{"compound": "SrZnF4", "space_group": "P4/mmm", "method": "HSE", "calculated band-gap energy [eV]": 6.31}
{"compound": "YScAlN₃", "space_group": "Imm2", "system": "at 8 GPa", "method": "BLYP", "hole conductivity effective mass (directional harmonic mean) [m_0]": 0.403}
{"compound": "Cu₂GaScO₄", "space_group": "P3̄m1", "method": "GW (G₀W₀@PBE)", "calculated band-gap energy [eV]": 2.21}
{"compound": "Pb3CdSn2S6", "space_group": "Cmmm", "system": "-0.75% biaxial strain in the (100) plane", "method": "MACE-MPA-0 (machine-learned potential)", "V/N [Å³ per atom]": 25.2}
{"compound": "MgLa₂WO₆", "space_group": "R3̄", "system": "+3.6% biaxial strain in the (11-20) plane", "method": "WC", "density of electronic states g(E) within roughly 0.2 eV on either side of the Fermi level [states/eV per atom]": 0.489}
{"compound": "SbScSe₂Te", "space_group": "R3m", "method": "SevenNet-l3i5+D3(BJ) (machine-learned potential)", "bulk modulus K [GPa]": 38}
{"compound": "Sn5C4Ge", "space_group": "P3m1", "method": "r2SCAN+rVV10", "V/N [Å³ per atom]": 18.0}
{"compound": "HfSc₃N₄", "space_group": "Pm3̄m", "system": "+1.5% uniaxial strain along [001]", "method": "RPBE", "calculated band-gap energy [eV]": 0.00}
{"compound": "wurtzite MgTe", "space_group": "P63mc", "system": "at 3 GPa", "method": "GW (G₀W₀@PBE)", "calculated minimum direct band gap [eV]": 3.920, "expt.": "MgTe (β, wurtzite, P63mc) at ambient pressure: band gap = 3.49 eV (direct)"}
{"compound": "Mg₃ZnO₄", "space_group": "Pmmm", "system": "-1% uniaxial strain along [100]", "method": "GW (G₀W₀@PBE)", "calculated minimum direct band gap [eV]": 5.719}
{"compound": "α-copper indium selenide", "method": "GGA-PBE", "softest optical mode frequency at q = 0 (negative if unstable) [cm^-1]": 56.80}
{"compound": "Na₂ZnVF₇", "space_group": "Imma", "method": "PBE+U", "highest spin moment of any atom [μ_B]": 1.900}
{"compound": "Fe₄Co", "space_group": "R3̄m", "system": "-1.2% biaxial strain in the (0001) plane", "method": "GGA-PBEsol", "remark": "doubtful", "V/N [Å³ per atom]": 9.7}
{"compound": "CsCl-type LiPd", "space_group": "Pm-3m", "method": "GGA-PBE", "nearest-neighbor distance averaged over all atoms [angstrom]": 2.590, "lattice parameter a [angstrom]": 2.991, "⟨d_NN⟩ (Li site, 8-fold coordination) [angstrom]": 2.590, "expt.": "a = 2.986 Å (diffraction)"}
{"compound": "3R-LiTiS2", "space_group": "R-3m", "method": "PW91", "density of electronic states g(E) within roughly 0.2 eV on either side of the Fermi level [states/eV per atom]": 0.603, "avg. Fermi velocity v_F [10⁵ m/s]": 3.144}
{"compound": "BiFeO3", "space_group": "P4mm", "system": "+1.6% biaxial strain in the (001) plane, other dimensions held", "method": "vdW-DF", "highest spin moment of any atom [μ_B]": 3.744, "expt.": "unstrained BiFeO3 (R3c): ordered moment = 3.75 μB (for Fe)"}
{"compound": "Ga₄TeSe₃", "space_group": "P3m1", "system": "+2.4% biaxial strain in the (0001) plane, other dimensions held", "method": "PBE+D3(BJ)", "remark": "doubtful: the gap is so narrow that the bands may be crossed or inverted", "calculated band-gap energy [eV]": 0.13}
{"compound": "CdGeCl₆", "system": "ultrathin sheet", "method": "DFT-LDA", "ionization energy [eV]": 7.61}
{"compound": "Ta₃NbC₄", "space_group": "C2/m", "system": "+1.6% uniaxial strain along [010]", "method": "PET-OMat-S (machine-learned potential)", "V/N [Å³ per atom]": 11.4}
{"compound": "BAl₃Sb₂As₂", "space_group": "Amm2", "method": "GGA-PBE", "V/N [Å³ per atom]": 23.9}
{"compound": "LaPd₂", "space_group": "P6/mmm", "system": "+2% biaxial strain in the (0001) plane", "method": "GGA-PBEsol", "lattice parameter a [angstrom]": 4.573, "length of lattice vector c [angstrom]": 3.640, "density ρ [g cm⁻³]": 8.861, "nearest-neighbor distance averaged over all atoms [angstrom]": 2.829, "distance from lanthanum to the closest atom in its first coordination shell [angstrom]": 3.207, "longest center-to-vertex distance in the La coordination polyhedron [angstrom]": 3.207}
{"compound": "Li₃AgCl₃Br", "space_group": "I4mm", "system": "+1% uniaxial strain along [110]", "method": "GGA-PBE", "static dielectric constant κ": 14.8}
{"compound": "cubic perovskite lead(II) zirconate", "method": "CHGNet 0.3.0 (machine-learned potential)", "softest optical mode frequency at q = 0 (negative if unstable) [cm^-1]": -127.5}
{"compound": "Ga₂PAs", "space_group": "P2₁3", "system": "on the lattice of In2PAs", "method": "GGA-PBE", "nearest-neighbor distance averaged over all atoms [angstrom]": 2.455, "⟨d_NN⟩ (Ga site, 4-fold coordination) [angstrom]": 2.640}
{"compound": "Ba₃Al₂Si₂", "space_group": "Immm", "system": "+3% biaxial strain in the (100) plane", "method": "r²SCAN", "V/N [Å³ per atom]": 33.2, "expt.": "unstrained Ba3Al2Si2 (Immm): volume = 29.86 Å³/atom (diffraction)"}
{"compound": "TiSi₂O₆", "space_group": "C2", "system": "-1.2% uniaxial strain along [010]", "method": "GGA-PBE", "lattice parameter a [angstrom]": 9.490, "cell length b [angstrom]": 4.997, "length of lattice vector c [angstrom]": 5.766, "density ρ [g cm⁻³]": 2.430, "nearest-neighbor distance averaged over all atoms [angstrom]": 1.653, "distance from silicon to the closest atom in its first coordination shell [angstrom]": 1.632}
{"compound": "AuO2F6", "space_group": "P-1", "system": "-2% uniaxial strain along [100]", "method": "PBEsol+D3(BJ)", "remark": "doubtful: the average over energy may be far from the value at the Fermi level itself, and can even change the other way", "density of electronic states g(E) within roughly 0.2 eV on either side of the Fermi level [states/eV per atom]": 0.910}
{"compound": "rutile germanium(IV) oxide", "space_group": "P4₂/mnm", "method": "rVV10", "remark": "doubtful: it includes the strain energy of another functional's geometry", "heat of formation [eV per atom]": -1.72, "expt.": "formation enthalpy = -580.1 kJ/mol (298.15 K)"}
{"compound": "Mn₂CO₄", "space_group": "Fddd", "method": "PBE+U", "lattice parameter a [angstrom]": 5.462, "cell length b [angstrom]": 9.113, "length of lattice vector c [angstrom]": 11.39}
{"compound": "TaNbC₂", "space_group": "C2", "method": "PET-OMAD-S (machine-learned potential)", "Voigt–Reuss–Hill shear modulus [GPa]": 143.8, "isotropic Young's modulus in the Voigt–Reuss–Hill (VRH) scheme [GPa]": 370.3, "largest normal-mode wavenumber at the simulation cell's Brillouin-zone center [cm^-1]": 685.7, "relative energy E_rel (reference: C2/m ordering) [meV/atom]": 0.973, "Poisson's ratio from the Hill-averaged bulk and shear moduli": 0.288, "longitudinal acoustic velocity (polycrystalline average) [km s⁻¹]": 6.547}
{"compound": "elemental tantalum (Ta)", "space_group": "I4/mmm", "method": "DFT-LDA", "density of electronic states g(E) within roughly 0.4 eV on either side of the Fermi level [states/eV per atom]": 1.106}
{"compound": "W4N3", "space_group": "I4/mmm", "method": "r²SCAN", "remark": "doubtful: it includes the strain energy of another functional's geometry", "heat of formation [eV per atom]": 0.04}